## trigonal HgO (space group P3<sub>2</sub>21, No. 154), +1.5% uniaxial deformation along [1-100]
GW (G0W0 from PBE) results
calculated band gap E<sub>g</sub>: 2.24 eV
experiment: unstrained HgO (Pnma): band gap = 1.9 eV (powder)

## orthorhombic ordered Ge<sub>0.5</sub>Si<sub>0.5</sub>O<sub>2</sub> (space group Fmmm, No. 69), at 4 GPa
DFT-LDA results
electron effective mass: 0.56 m_e

## trigonal GaAl<sub>2</sub>PAs<sub>2</sub> (space group P3m1, No. 156), -1% uniaxial deformation along [0001]
HSE06@PBE results
calculated band gap E<sub>g</sub>: 1.95 eV

## trigonal TiMoCN (space group P3m1, No. 156), +1% uniaxial deformation along [1-100]
DFT-LDA results
near-Fermi-level density of states (DOS, window half-width ≈ 0.2 eV): 0.375 states/eV per atom